| crystal | space group | theory | result | experiment |
|---|---|---|---|---|
| L12 scandium trialuminide | - | rVV10 | K0 89 GPa | bulk modulus = 99 GPa (L1_2, 298 K) |
| K2CuNbS4 | Fddd | MS2 | cell length a 5.506 angstrom; lattice parameter b 13.224 angstrom; c-axis lattice parameter 23.318 angstrom | a = 5.585, b = 13.132, c = 23.126 Å (diffraction, on the paper's own axes) |
| RuO2 | P42/mnm | PBE | ΔHf -1.0 eV per atom | formation enthalpy = -305 kJ/mol (tetragonal, 298 K) |
| α-FeP4 | P21/c | BEEF-vdW | cell length a 4.634 angstrom; lattice parameter b 13.718 angstrom; c-axis lattice parameter 7.037 angstrom; interaxial angle β 101.51 deg | - |